{"compound": "InAl5P6", "space_group": "C222", "system": "on the lattice of InAl5As6", "method": "DFT-LDA", "calculated smallest direct gap [eV]": 1.699}
{"compound": "In2H2I3Br", "space_group": "Fmm2, no. 42", "method": "HSE06 hybrid DFT", "calculated smallest direct gap [eV]": 1.671}
{"compound": "rhombohedral BaBiO3", "space_group": "R-3, no. 148", "system": "-1.6% uniaxial strain along [0001]", "method": "optB88-vdW", "calculated smallest direct gap [eV]": 0.821}
{"compound": "Zn2SnO4", "space_group": "I41/amd, no. 141", "system": "at 9 GPa", "method": "DD-r2SCANH", "calculated smallest direct gap [eV]": 3.778}
{"compound": "K2TlTaSe4", "space_group": "I-42m, no. 121", "system": "-1.2% biaxial strain in the (001) plane", "method": "r2SCAN meta-GGA", "calculated smallest direct gap [eV]": 2.397}
{"compound": "TiRhAs", "space_group": "F-43m, no. 216", "system": "+2% uniaxial strain along [111]", "method": "r2SCAN meta-GGA", "calculated smallest direct gap [eV]": 1.896}
{"compound": "Pb4SnSTe4", "space_group": "R-3m, no. 166", "method": "GW (G0W0@r2SCAN)", "calculated smallest direct gap [eV]": 0.671}
{"compound": "monoclinic In2Ge2O7", "system": "+1.5% biaxial strain in the (001) plane, other dimensions held", "method": "r2SCAN meta-GGA", "calculated smallest direct gap [eV]": 2.484, "measured": "unstrained In2Ge2O7 (C2/m): band gap 4.43 eV"}
{"compound": "InAl2NP2", "space_group": "P3m1, no. 156", "system": "at 4 GPa", "method": "WC", "remark": "doubtful: the gap is so narrow that the bands may be crossed or inverted", "calculated smallest direct gap [eV]": 0.070}
{"compound": "MgTiO3", "space_group": "Cmcm, no. 63", "method": "DD-r2SCANH", "calculated smallest direct gap [eV]": 4.391, "measured": "MgTiO3 (R-3): band gap 3.7 eV (298 K)"}
{"compound": "Cs2RbAsF6", "space_group": "Fm-3m", "method": "HSE12s+SOC", "calculated smallest direct gap [eV]": 5.973}
{"compound": "Y2SSe2", "space_group": "Immm", "method": "mTASK", "calculated smallest direct gap [eV]": 3.039}
{"compound": "Ag2GeMoN4", "space_group": "I-4, no. 82", "method": "r2SCAN meta-GGA", "calculated smallest direct gap [eV]": 0.965}
{"compound": "MgSn2S3", "space_group": "Immm", "method": "SCAN+rVV10", "calculated smallest direct gap [eV]": 0.911}
{"compound": "CaClI", "space_group": "C2/m, no. 12", "system": "at 1.5 GPa", "method": "PBE0", "calculated smallest direct gap [eV]": 6.165}
{"compound": "Tl2PtF6", "space_group": "Fm-3m, no. 225", "system": "on the lattice of Cs2PtF6", "method": "HSE12s", "calculated smallest direct gap [eV]": 4.958}
{"compound": "AlVO4", "space_group": "P2/c, no. 13", "method": "DD-RSH-CAM", "calculated smallest direct gap [eV]": 3.735}
{"compound": "HfNb2O7", "space_group": "Pa-3", "system": "at 6 GPa", "method": "TPSSh", "calculated smallest direct gap [eV]": 5.264}
{"compound": "SnSi5", "space_group": "Imm2", "method": "HSE06 hybrid DFT", "calculated smallest direct gap [eV]": 1.093, "hole mass (harmonic mean over directions) [m_e]": 0.202}
{"compound": "Hf3N4", "space_group": "C2/m, no. 12", "system": "-1.5% biaxial strain in the (001) plane", "method": "LDA (VWN)", "calculated smallest direct gap [eV]": 0.874, "measured": "unstrained Hf3N4 (cubic (c-Hf3N4), I-43d): band gap 1.8 eV"}
{"compound": "ordered Mg0.5Zn0.5O", "space_group": "R3m, no. 160", "system": "+1% biaxial strain in the (0001) plane", "method": "HSE06@PBE", "calculated smallest direct gap [eV]": 3.426, "measured": "Mg0.5Zn0.5O (alloy, P63mc): band gap 4.5 eV (film)"}
{"compound": "ordered In0.75Ga0.25Se0.75S0.25", "space_group": "Cm, no. 8", "method": "r2SCAN+D3(BJ)", "calculated smallest direct gap [eV]": 1.018}
{"compound": "ordered Na2LiP0.5Sb0.5", "space_group": "Amm2, no. 38", "method": "MS1", "calculated smallest direct gap [eV]": 1.330}
{"compound": "Mg3Zn3S2Te3Se", "space_group": "Cm, no. 8", "method": "HSE06 hybrid DFT", "calculated smallest direct gap [eV]": 2.447}
{"compound": "K2TeBr4I2", "space_group": "I4/m, no. 87", "system": "-1.5% biaxial strain in the (001) plane", "method": "DFT-LDA", "calculated smallest direct gap [eV]": 2.083}
{"compound": "CsNaLiSb", "space_group": "R3m, no. 160", "method": "OFR2", "calculated smallest direct gap [eV]": 0.434}
{"compound": "MgGeP2", "space_group": "P-4m2", "method": "HSE06 hybrid DFT", "calculated smallest direct gap [eV]": 1.096, "measured": "MgGeP2 (sphalerite, F-43m): band gap 2.0 eV"}
{"compound": "Ge2Y2S5", "space_group": "P-3m1, no. 164", "system": "on the lattice of Ge2Bi2S5", "method": "rVV10", "calculated smallest direct gap [eV]": 1.057}
{"compound": "AgInSe2O8", "space_group": "C2/m", "method": "optB86b-vdW", "calculated smallest direct gap [eV]": 1.398}
{"compound": "Rb2KInBr4", "space_group": "P2/m, no. 10", "system": "+2% uniaxial strain along [001]", "method": "HSE06 hybrid DFT", "calculated smallest direct gap [eV]": 3.983}
{"compound": "Na2CdSnS4", "space_group": "I-4", "method": "HISS", "calculated smallest direct gap [eV]": 3.507}
{"compound": "ordered CdS0.25Se0.25Te0.5", "space_group": "R3m, no. 160", "system": "+1% biaxial strain in the (0001) plane, other dimensions held", "method": "HSE06 hybrid DFT", "calculated smallest direct gap [eV]": 0.921, "energy relative to the unstrained cell [meV/atom]": 1.971, "mean in-plane stress, positive in tension [GPa]": 0.994}